How well do first-principles methods describe AuCu3-type UGe3?

Density
- expt.: 10.245 g/cm³ (Cu3Au type, X-ray)
- calculated, DFT (PBE): 10.2 g/cm³
- calculated, r2SCAN meta-GGA: 9.98 g/cm³
- calculated, r²SCAN+rVV10: 10.14 g/cm³

Volume
- expt.: 18.60 Å³/atom (diffraction)
- calculated, DFT (PBE): 18.56 Å³/atom
- calculated, r²SCAN+rVV10: 18.67 Å³/atom
- calculated, r2SCAN meta-GGA: 18.97 Å³/atom

Band gap
- expt.: 0 eV (a metal, no gap)
- calculated, r²SCAN+rVV10: 0.00 eV
- calculated, DFT (PBE): 0.00 eV
- calculated, r2SCAN meta-GGA: 0.00 eV

Formation energy
- expt.: -25.5 kcal/mol, or -0.276 eV/atom (formation enthalpy, 298 K)
- calculated, r2SCAN meta-GGA: -0.318 eV/atom
- calculated, DFT (PBE): -0.327 eV/atom
- calculated, r²SCAN+rVV10: -0.334 eV/atom